Computed values

At the EAM (force field) level, TaCuCo2 in P4/mmm (remark: doubtful: it relaxed to a cell whose proportions differ from the given one's by over 8%) shows a volume per atom of 12.4 Å3/atom.

According to DFT-PBEsol, VSe in Fm-3m (remark: not the ground state) has a volume per atom of 17.6 Å3/atom. In the lab, VSe (P63/mmc) shows a volume of 16.59 Å³/atom (diffraction).

At the MACE-MPA-0 (machine-learned potential) level, CaPbTi2O6 in P4/mmm (at 2 GPa) shows a volume per atom of 12.0 Å3/atom.

According to DFT-PBE, B6N5P in Cm (-1.2% biaxial strain in the (001) plane) has a volume per atom of 6.8 Å3/atom.

According to EAM (force field), CuAu3 in Pm-3m has a volume per atom of 15.7 Å3/atom. Experiment gives it a volume of 17.07 Å³/atom (diffraction).

According to DFT-PBE, ZrTiN2 in P4/mmm (+2.4% biaxial strain in the (001) plane) has a volume per atom of 11.4 Å3/atom.

At the DFT-PBE level, Hg4Sn2S4TeSe in Amm2 shows a volume per atom of 24.8 Å3/atom.

At the DFT-PBE level, MnFe2Ni3 in P4/mmm (+0.5% biaxial strain in the (001) plane) shows a volume per atom of 11.3 Å3/atom.

According to MACE-MPA-0 (machine-learned potential), Fe6PtPd5 in P4/mmm (-1.6% uniaxial strain along [100]) has a volume per atom of 13.9 Å3/atom.

At the DFT-PBE level, Ta2Se5 in Cmmm shows a volume per atom of 28.8 Å3/atom.

According to optB88-vdW, ordered Mg0.5Zn0.5O in P-4m2 (+1.5% biaxial strain in the (001) plane) has a volume per atom of 12.3 Å3/atom.

According to DFT-PBEsol, Sc2O2Se in I4/mmm has a volume per atom of 14.5 Å3/atom.

At the SevenNet-l3i5 (machine-learned potential) level, CuBiH4 in Cmmm (remark: doubtful: it relaxed to a cell whose proportions differ from the given one's by over 8%) shows a volume per atom of 10.6 Å3/atom.

According to SevenNet-l3i5 (machine-learned potential), Zn4SSeTe2 in P4/mmm has a volume per atom of 21.4 Å3/atom.

At the DFT-PBE level, monoclinic Cu2SnS3 (-3% biaxial strain in the (001) plane) shows a volume per atom of 19.8 Å3/atom. Measurements on unstrained Cu2SnS3 (Cc) find a volume of 20.06 Å³/atom (293 K, diffraction).

According to SevenNet-l3i5 (machine-learned potential), Pb3GeO5 in I4/mcm has a volume per atom of 15.9 Å3/atom. Measurements on Pb3GeO5 (P21) find a volume of 16.69 Å³/atom (diffraction).

At the DFT-PBE level, MnS2 in Fd-3m (no spin) shows a volume per atom of 16.1 Å3/atom. In the lab, MnS2 (Pa-3) shows a volume of 18.76 Å³/atom (diffraction).

At the MACE-MPA-0 (machine-learned potential) level, SrZrRu6Si4 in P6/mmm shows a volume per atom of 16.4 Å3/atom.

According to DFT-r2SCAN, CaF2-type PtIn2 has a volume per atom of 21.9 Å3/atom. As measured, PtIn2 (Fm-3m) has a volume of 21.48 Å³/atom (diffraction).

At the MACE-MPA-0 (machine-learned potential) level, ordered GaP0.25As0.75 in I-42m shows a volume per atom of 22.9 Å3/atom.

At the MS2 level, rock salt InN in Fm-3m shows a volume per atom of 12.5 Å3/atom. Experiment gives InN (P63mc) a volume of 15.39 Å³/atom (diffraction).

At the SevenNet-l3i5 (machine-learned potential) level, NbTi2Mo3N6 in P3m1 shows a volume per atom of 10.2 Å3/atom.

At the PET-OMat-S (machine-learned potential) level, TiTa2NbO8 in Cmmm shows a volume per atom of 11.8 Å3/atom.

According to DFT (LDA), AlPS4 in P-42c has a volume per atom of 22.3 Å3/atom. Experimentally, AlPS4 (P222) has a volume of 23.99 Å³/atom (diffraction).

According to DFT-PBE, ZrGeO4 in Cmmm has a volume per atom of 11.5 Å3/atom. Experiment gives ZrGeO4 (I41/a) a volume of 10.41 Å³/atom (diffraction).

At the DFT-PBE level, InAlO3 in Imma (+2% biaxial strain in the (010) plane) shows a volume per atom of 10.6 Å3/atom.

At the PET-OMAD-S (machine-learned potential) level, PdPtSbP in P3m1 shows a volume per atom of 18.1 Å3/atom.

According to DFT-PBEsol, NiAl2 in P-3m1 has a volume per atom of 13.5 Å3/atom.

According to PET-OMat-S (machine-learned potential), ordered Mg0.25Zn0.75O in P3m1 has a volume per atom of 12.4 Å3/atom.

According to PET-OMAD-S (machine-learned potential), PbSi3 in P-4m2 has a volume per atom of 24.2 Å3/atom.

According to DFT-PBEsol, SnPbZrTiO6 in Imm2 (-2.4% biaxial strain in the (001) plane) (remark: doubtful: the cell isn't fully relaxed) has a volume per atom of 13.5 Å3/atom.

According to PW91, AgAlTe2 in P-3m1 (+3% biaxial strain in the (0001) plane) has a volume per atom of 26.1 Å3/atom. In the lab, unstrained AgAlTe2 (I-42d) shows a volume of 29.31 Å³/atom (diffraction).